[PBE] In₃P₂Sb (100) (space group I-4m2, #119), film 10.8 angstroms in thickness: CBM depth below vacuum = 3.91 eV
[HSEsol] PbSnBr₆ (space group R3, #146): computed smallest valence-to-conduction band gap at the same k-point = 2.496 eV
[PBE] Si₄C₃Ge (space group Cm, #8): heat of formation = 0.20 eV atom⁻¹
[PBE] TaPbS2 (space group P63/mmc), Nb substituting for Ta, 12.5% Nb (remark: doubtful: differences from other cells or methods may come from unequal k-meshes, smearings or other settings): D(E) averaged from about 0.4 eV below to about 0.4 eV above EF = 0.344 states/eV per atom
[revPBE] YTiGe (100) (space group P4/nmm, #129), film 10.0 angstroms in thickness: computed Eg = 0.00 eV
[AM05] CdHg₃Zn₂Te₆ (space group P3m1, #156), neutral V_Te (site 6 of 6), 36-site supercell, all Δμ = 0 relative to the elemental phases (remark: doubtful: it includes the strain energy of another functional's geometry): defect formation energy = 1.60 eV
[LDA] In₆PAs₅ (space group P2, #3), Te_As (site 3 of 3), 1-in-10 replacement (remark: doubtful): ΔE_sub = 0.40 eV
[RPBE+D3] LiBiCl₄ (space group C2/m, #12) (remark: doubtful): direction-averaged hole mass mh (harmonic mean) = 1.855 m₀
[PET-MAD-S 1.6 (machine-learned potential)] ordered ZnS₀.₅Se₀.₅ (space group Pmc2₁, #26): atomic volume = 21.2 Å^3/atom
[PET-OMat-S (machine-learned potential)] HfTiGe2Si2 (space group F222): lowest q = 0 optical phonon frequency ν_opt (minus sign if imaginary) = 104.0 cm-1
[PET-OMAD-S (machine-learned potential)] ordered InP₀.₅Sb₀.₅ (11-20) (space group R3m, #160), film 8.8 angstroms in thickness: surface formation energy = 0.44 J/m^2
[PBE] hexagonal LiO (space group P63/mmc), (11-20) surface, 4.7 Å film: mean NN distance = 1.730 angstrom, slab thickness between the outermost nuclei = 3.133 angstrom, minimum interatomic distance = 1.546 angstrom
[PBE] Hf₂CN (space group R-3m, #166), neutral C_N, 28 atoms per supercell: D(E) averaged from about 0.4 eV below to about 0.4 eV above EF = 0.223 states/eV per atom
[PBE] InSn (010) (space group Cmme, #67), film 4.6 angstroms in thickness: mean NN distance = 3.164 angstrom, slab thickness between the outermost nuclei = 2.250 angstrom, minimum interatomic distance = 3.119 angstrom
[vdW-DF-cx] ZnWO₄ (space group C2/c, #15), 2D sheet, thickness of 3 layers: computed Eg = 3.12 eV
[MACE-MPA-0 (machine-learned potential)] antifluorite Mg₂Pb: atomic volume = 27.5 Å^3/atom [lab value: volume = 26.38 Å³/atom (293 K, diffraction)]
[PET-OMat-S (machine-learned potential)] CuAu-ordered Ga2SbAs (space group P-4m2): polycrystalline shear modulus in the Voigt-Reuss-Hill approximation = 33.24 GPa, isotropic Young's modulus in the Voigt–Reuss–Hill (VRH) scheme = 82.05 GPa, mixing enthalpy with respect to F-43m GaSb and F-43m GaAs = 26.58 meV per atom, Hill-averaged Poisson ratio = 0.234, speed of sound (longitudinal, polycrystalline) = 4.295 km/s, isotropic aggregate VS = 2.530 km/s
[rSCAN] Mo₂S₂SeTe (space group P3m1, #156), neutral V_Te, 24-site supercell, all Δμ = 0 relative to the elemental phases (remark: doubtful: it includes the strain energy of another functional's geometry): defect formation energy = 1.56 eV
[rev-vdW-DF2] Bi5SbSeTe8 (space group Cm), sheet, 2 layers: ionisation energy = 4.96 eV
[PBE] Cr, slab model of the (001) surface, ≈10-Å-thick layer (remark: doubtful): work function = 4.05 eV
[PBEsol] CoSnO3 (space group R-3): max. atomic spin moment ms = 2.537 μB
[Stillinger-Weber (force field)] ordered ZnSe₀.₅Te₀.₅ (space group P3m1, #156): highest Γ-point phonon frequency of the simulation cell = 314.3 cm-1
[PBEsol] ZrTiGe₂Si₂ (100) (space group C2, #5), film 6.6 angstroms in thickness: D(E) averaged from about 0.2 eV below to about 0.2 eV above EF = 0.578 states/eV per atom
[PET-OMat-S (machine-learned potential)] WN (space group P6₃/mmc, #194): atomic volume = 10.2 Å^3/atom [lab value: WN (P-6m2): volume = 10.23 Å³/atom (diffraction)]